Simulation summary

Formula, Space group, Functional, Volume [Å³ per atom], measured
BaGe, Cmcm, DFT-r2SCAN, 33, volume = 32.45 Å³/atom (diffraction)